Simulation summary

wurtzite ZnS [P63mc] by AM05 → bulk modulus B 76 GPa [lab value: bulk modulus = 76.4 GPa (single crystal)]
ordered Cd0.5Zn0.5Te [P3m1] by PBEsol → ρ 5.784 g/cc, mean nearest-neighbour distance 2.695 Å, a 4.425 Å, lattice constant c 14.66 Å, mean bond length between the Te site and its 4 nearest neighbours 2.725 Å
SnGe2S3 [Cm] by PBEsol (remark: doubtful: it relaxed to a cell whose proportions differ from the given one's by over 8%; without LO-TO splitting) → highest optical phonon frequency at Γ 259 cm-1
NiCoSi [Pnma] by LAK (remark: doubtful: the average over energy may be far from the value at the Fermi level itself, and can even change the other way) → density of states within about 0.4 eV of the Fermi energy 0.658 states/eV per atom
MoO3, two-dimensional crystal, +1% biaxial strain in its plane by PBEsol → valence band maximum below the vacuum level 8.55 eV
PbMnCl2I2, two-dimensional crystal by revPBE → magnetic moment 0.83 Bohr magnetons per atom
Mn3Fe3Cd2 [P-6m2] by PET-OMat-S (machine-learned potential) → E_f 0.34 eV per atom
ordered W0.5Mo0.5S2, two-dimensional crystal, -2% uniaxial strain along a shortest lattice vector by MACE-MPA-0 (machine-learned potential) → strain energy 5.738 meV atom⁻¹, uniaxial membrane stress (negative in compression) -3.155 N/m
IrCo3Si4 [R3], -1% biaxial strain in the (0001) plane by MACE-MPA-0 (machine-learned potential) (remark: without LO-TO splitting) → highest optical phonon frequency at Γ 419 cm-1
MgCoSnO4 [Pnma] by PBE+U → magnetic moment 0.43 Bohr magnetons per atom
2H-SiC by PBE → CBM effective mass 0.36 m₀ [lab value: SiC (phase not stated): electron mass = 0.6 m_e]
Ta6CN2 [C2/m] by SCAN → density of states within about 0.2 eV of the Fermi energy 0.401 states/eV per atom
2H-CuInO2 [P63/mmc] by PW91 (remark: doubtful: it includes the strain energy of another functional's geometry) → E_f -1.15 eV per atom
ZnIn6GeN8 [P3m1] by SevenNet-0 (machine-learned potential) → V/N 15.0 A^3/atom
ferroelectric orthorhombic ZrO2, -1% biaxial strain in the (100) plane by LDA → CBM effective mass 1.21 m₀
MnPd2Sb [P4/mmm], no spin by rSCAN (remark: doubtful) → density of states within about 0.4 eV of the Fermi energy 1.187 states/eV per atom